DFT results

monoclinic KO3Cl; r2SCAN; V/N 16.9 A^3/atom [measured: volume 17.05 Å³/atom (diffraction)]
AlGaTeSe, 2D sheet; PBEsol+D3(BJ) (remark: doubtful: the cell and its end members may not have kept one structure); ΔE_mix vs. isostructural 2D Al2TeSe and 2D Ga2TeSe -0.803 meV/atom
Nb2MoCN2 (P-6m2), In_Mo, 1 out of 4; PBEsol (remark: doubtful: it includes the strain energy of another functional's geometry); ΔE_sub 4.11 eV
RuFeS4 (P2/m), v_Fe^0, (010) biaxial strain ε = +1.5% (indexed on the ordered crystal's axes), 24 atoms per cell, elemental reference states; PBE (remark: doubtful: it includes the strain energy of another functional's geometry); defect formation energy 2.75 eV
GeSb2Se2Te2 (R3m), 2D sheet, layer number N = 1; rev-vdW-DF2 (remark: doubtful); electron affinity (EA) 4.27 eV
InSbTe3 (R3m); PBE+D3(BJ); ΔE_f -0.19 eV/atom
beta-SiC(110), hydrogen-terminated film, 12.3 Å thick; r2SCAN+D4; calculated VBM–CBM gap 2.19 eV [measured: bulk SiC (3C, F-43m): band gap 2.2 eV (298 K)]
SnGeSe2 (P2_1/m), 2D sheet, layer number N = 1; rev-vdW-DF2; ionization energy 4.93 eV
W2Se3Te (C2/m), 2D sheet, layer number N = 1; r2SCAN+D3(BJ); ΔE_f -0.38 eV/atom
InGa3Se3S (P3m1), neutral Ga interstitial, 32-atom cell; PBEsol+D3; calculated width of the largest electronic gap close to E_F 0.682 eV; calculated energy separation between the highest filled and lowest empty states 0.000 eV
Mo3ReS8 (Pmm2), S_Mo^0 (site 3 of 3), relative to the pure elements, supercell of 24 atoms; PBE+D3(BJ); defect formation energy 5.73 eV
alpha-GeS (Pnma); PBEsol; length of lattice vector a 10.31 Å; cell length b 3.665 Å; lattice parameter c 4.149 Å [measured: a = 10.47, b = 3.641, c = 4.297 Å (diffraction, on the paper's own axes)]
Bi3SbS2TeSe3 (Cm); PBEsol+D3; calculated VBM–CBM gap 0.38 eV
Pb3ZrHfTiO9 (Pm); rSCAN (remark: doubtful: it includes the strain energy of another functional's geometry); ΔE_f -2.74 eV/atom
Td-WTe2; LDA (remark: doubtful: it includes the strain energy of another functional's geometry); ΔE_f -0.11 eV/atom [measured: formation enthalpy -38 kJ/mol (single crystal, 298.15 K, fluorine combustion calorimetry)]
PtAgCuZn(110) (Pmm2), 8.9-Å-thick slab; PBEsol; specific surface energy 1.27 J m-2
ZnCd2WN4 (Pc); r2SCAN; calculated VBM–CBM gap 1.80 eV
Ge2BiSbTe5 (Cm); r2SCAN0 (remark: doubtful); calculated width of the largest electronic gap close to E_F 1.165 eV; calculated energy separation between the highest filled and lowest empty states 1.165 eV
In2GaAs3 (I-4m2), neutral Ga-on-In antisite, 30-atom cell, from the pure elements; PBEsol; defect formation energy -0.20 eV
PtPdSe2S2, sheet; MS2 (remark: doubtful); ionization energy 5.87 eV
RbAuS, (100)-oriented slab, ~10 Å thick, outermost Au replaced by Tl; PBEsol; ionization energy 4.57 eV
beta-GaS (P6_3/mmc), 2D sheet, 2L; r2SCAN+rVV10; electron affinity (EA) 3.89 eV
HfTi3O8 (Cm), Nb_Ti (site 1 of 3), 16.7% Nb doping; LAK (remark: doubtful: the moment doesn't fit the electron count, so bands are partly filled on this k-mesh); total magnetic moment per cell 0.600 Bohr magnetons; maximum local spin moment 0.153 Bohr magnetons
Hf3Se5S, 2D sheet; optB86b-vdW; electron affinity (EA) 5.64 eV
Rb2MnTe2 (C2/c), neutral Mn vacancy, 30-atom cell, from the pure elements; PBEsol; defect formation energy 0.80 eV
PtPdSi2(010) (Pmc2_1), 12.2-Å-thick slab; PBEsol; electronic density of states near the Fermi level (within about 0.2 eV) 0.472 states/eV per atom
rutile-type SiO2, N_O, (001)-oriented, in-plane biaxial strain of -3.6%, 1 of 16 sites doped; PBE; calculated width of the largest electronic gap close to E_F 4.538 eV; calculated energy separation between the highest filled and lowest empty states 0.804 eV [measured: undoped SiO2 (P42/mnm): optical gap 8.75 eV (single crystal, 290 K, optical absorption threshold)]
LiBr, (001)-oriented slab, ~14 Å thick, outermost Li replaced by Cu; PBE; ionization energy 4.79 eV
MnO (R-3m), v_Mn^0, 28 atoms per supercell; HSE06; calculated width of the largest electronic gap close to E_F 1.893 eV; calculated energy separation between the highest filled and lowest empty states 0.214 eV; total magnetic moment per cell 3 Bohr magnetons; maximum local spin moment 4.533 Bohr magnetons [measured: undoped MnO (Fm-3m): band gap 3.7 eV]
Ga3Al2P5 (R3m), (11-20) surface, 5.8 Å film; PBE; ionization energy 5.55 eV
Ga3NAs2 (P3m1); LDA; V/N 18.3 A^3/atom
Ta3Nb2Si5 (Immm); r2SCAN; calculated VBM–CBM gap 0.00 eV